When the CdO(110) surface in F-43m (10.8 Å film) is calculated with HSE06+D3(BJ), the calculated band gap is 1.50 eV. When bulk CdO (rocksalt, Fm-3m) is measured, the band gap is 0.84 eV (300 K, indirect).
We ran HSE06@PBE on the ordered Hg0.5Cd0.5S(10-10) surface in P63mc (10.8 Å film) and found that its calculated band gap is 1.49 eV.
We ran PBE0@PBE on the (100) surface of Ga4AlP5 in Imm2 (3.9 Å film) and found that its calculated band gap is 3.40 eV.
When the S-MgCuAl2(001) surface (3.6 Å film) is calculated with PW91, the calculated band gap is 0.00 eV.
We ran MS2 on a 2D sheet of graphite (C) in P63/mmc (3 layers) and found that its calculated band gap is 0.00 eV. Experiment gives C (P63/mmc) a band gap of 0.0 eV (film, 1 layer, electrical transport in field-effect transistors).
When wurtzite SiC is calculated with DFT-PBEsol, the calculated band gap is 2.12 eV. Experiment gives SiC (P63mc) a band gap of 3.3 eV (2H, indirect).
We ran DFT-PBE on tetragonal scheelite BiVO4 and found that its calculated band gap is 2.16 eV.
We ran r2SCAN+D3(BJ) on the InAl2As2Sb(010) surface in Imm2 (6.4 Å film) and found that its calculated band gap is 0.00 eV.